Compound; Symmetry; measured; Functional; Volume [Å³/atom]
Ag2CdGeO4; I-4; -; r2SCAN; 13.9
PaAs; Fm-3m; -; r2SCAN; 24.2
Gd2ZnS2O14Te2; P-1, no. 2; -; r2SCAN; 13.9
Ga4TeSe3; P63mc, no. 186; -; r2SCAN+rVV10; 25.9
monoclinic NbAlO4; -; -; r2SCAN; 11.8
HgAgPS4; Pc, no. 7; -; r2SCAN; 22.3
Al3Hf2C4; P63/mmc, no. 194; -; r2SCAN; 11.7
Yb2O2CN2; P-3m1, no. 164; -; r2SCAN; 13.2
perovskite TiMnO3; -; TiMnO3 (R-3): volume 10.89 Å³/atom (diffraction); r2SCAN+U; 10.3
SbAsTeSe2; R3m, no. 160; -; r2SCAN+rVV10; 26.8
BaGdCuTe3; Cmcm; -; r2SCAN+rVV10; 31.2
MnYTeO6; C2/c, no. 15; -; r2SCAN+U; 12.4